| formula | space group | case | method | remark | result | experiment |
|---|---|---|---|---|---|---|
| Cd$_4$Pt | P4/nbm | - | DFT-PBE | doubtful | density of states within about 0.2 eV of the Fermi energy 0.270 states/eV per atom | - |
| Al$_2$SiO$_5$ | Pnnm | +1.5% uniaxial deformation along [001] | HSE06@PBE | - | calculated direct band gap 6.704 eV | unstrained Al2SiO5 (andalusite, Pnnm): band gap 9.2 eV (300 K, normal-incidence specular reflectance) |
| ordered Hf$_{0.5}$Zr$_{0.5}$O$_2$ | Pc | - | HSE06@PBE | - | calculated band gap 5.7 eV | - |
| SrGe$_2$O$_5$ | P$\bar{1}$ | - | DFT-PBEsol | doubtful | hole effective mass (harmonic mean over directions) 2.691 m_e | - |
| AlZnScO$_4$ | R3m | -1% isotropic strain within the (0001) plane | MACE-MPA-0 (machine-learned potential) | without LO-TO splitting | highest Γ-point phonon frequency 661 cm-1 | - |
| FeCu$_2$H$_6$ | Fm$\bar{3}$m | - | MACE-MPA-0 (machine-learned potential) | - | heat of formation 0.2 eV atom⁻¹ | - |
| ZrTi$_2$Sr$_3$O$_9$ | P4/mmm | - | DFT-PBE | - | effective mass of electrons 0.66 m_e | - |
| SnZrPb$_2$O$_6$ | Amm2 | - | MACE-MPA-0 (machine-learned potential) | without LO-TO splitting | highest Γ-point phonon frequency 664 cm-1 | - |
| ZrCl4 | P2/c | - | PET-OMat-S+D3(BJ) (machine-learned potential) | - | atomic volume 28 A^3/atom | volume 27.82 Å³/atom (diffraction) |
| GaVCSn | P3m1 | - | revPBE | - | density of states within about 0.2 eV of the Fermi energy 0.564 states/eV per atom; average v$_F$ 2.922 10⁵ m/s; spin polarization P close to the Fermi level 24.38 %; maximum site-projected spin moment 0.415 μB | - |
| BiSb3Se4Te2 | - | sheet, +1.6% biaxial strain in its plane | DFT-PBEsol | - | E$_{vac}$ − E$_{CBM}$ 5.0 eV | - |
| WVNbO$_8$ | Cm | - | DFT-PBEsol | - | heat of formation -2.4 eV atom⁻¹ | - |